Calculated properties

* In₃Al₂NP₄ in R3m: GFN1-xTB (tight binding) volume per atom 22 A^3/atom
* Ge₂SSe₂Te in P3m1: HISS+SOC DOS within ~0.2 eV of EF 0.334 states/eV per atom
* BeCdSn₂Bi₄ in I4̄: PET-OMat-S (machine-learned potential) wavenumber of the lowest-lying optical phonon at the Brillouin zone centre (negative if imaginary) 31.21 cm⁻¹
* Te₂As₂Se in R3̄m: PBEsol+D3 volume per atom 26 A^3/atom
* CaMg2Se3 in Immm: GGA-PBEsol heat of formation -1.5 eV atom⁻¹
* BaPt₃B₂ in P6/mmm: DFT-LDA computed band gap 0.0 eV
* MgZnSi₂Sb₄ in I4̄: PET-OMAD-S (machine-learned potential) volume per atom 28 A^3/atom
* Sc2Rh2Zn in Immm: r²SCAN resistivity ρ at 300 K 22 μΩ·cm
* Al₂Tl₂SSe₃ in P3m1: LDA+SOC (remark: doubtful: it includes the strain energy of another functional's geometry) heat of formation -0.7 eV atom⁻¹
* ordered Ga₀.₅Al₀.₅N in Pmmn: OFR2 volume per atom 9 A^3/atom
* Fr2TlInBr6 in Fm-3m: r²SCAN volume per atom 40 A^3/atom
* BaO2 in Fm-3m: r²SCAN (remark: doubtful: a missing or small moment may come from starting with too little spin, or none) heat of formation -1.1 eV atom⁻¹; vs experiment: BaO2 (I4/mmm): formation enthalpy = -634 kJ/mol (298 K)
* BaSiS₃ in C2/m: MACE-MPA-0 (machine-learned potential) VRH shear modulus G 9.46 GPa, E_VRH 25.42 GPa, Poisson's ratio (Voigt–Reuss–Hill average) 0.344, longitudinal sound velocity vl (polycrystalline) 3.498 km s⁻¹, transverse elastic wave velocity in the polycrystal 1.708 km s⁻¹, elastic-constant Debye temperature TD 190.9 K
* MgHg2Cl6 in C2/m: PBEsol+D3(BJ) computed band gap 2.3 eV
* Ga₃Al₂P₂Sb₃ in R3m, shear strain of +4.5% between the [112̄0] and [11̄00] directions: GGA-PBEsol E_strain 5.779 meV/atom, τ 1.564 GPa
* Rb₂SnZn₂Te₄ in C2/m: SCAN+rVV10 (remark: doubtful) directional harmonic mean hole mass ⟨1/mh*⟩⁻¹ 0.724 m₀
* ordered BaSn₀.₅Ge₀.₅ in Amm2, under biaxial strain of +0.75% in the (001) plane: HSEsol computed band gap 0.0 eV
* Zr₃S₂Se₄ in R3, at 1.5 GPa: HSE06+D3 volume per atom 24 A^3/atom
* LaPdP in P6̄m2: r²SCAN (remark: doubtful) phonon-induced electrical resistivity parallel to the basal plane at 300 K 64.39 μΩ·cm, phonon-limited electrical resistivity ρc at 300 K 101.1 μΩ·cm, λep 0.263, electron mean free path at 300 K 8.249 nm
* Ca2Au2PSb in P3m1, at 1 GPa: GGA-PBEsol volume per atom 22 A^3/atom
* CuAl3 in Pm-3n: SOGGA11 wavenumber of the lowest-lying optical phonon at the Brillouin zone centre (negative if imaginary) 58.94 cm⁻¹
* Sc2CoIn in Cmmm: optB88-vdW DOS within ~0.4 eV of EF 0.631 states/eV per atom, spin polarization near EF 1.33 %, highest spin moment of any atom 0.603 μ_B
* MgV₂O₆ in C2/m, under biaxial strain of -0.8% in the (010) plane: HSE (remark: without LO-TO splitting) highest optical phonon frequency at Γ 1061 cm⁻¹; vs experiment: unstrained MgV2O6 (C2/m): highest zone-centre phonon = 925 cm⁻¹ (powder, Raman)
* CaS₃ in Aea2: r²SCAN volume per atom 22 A^3/atom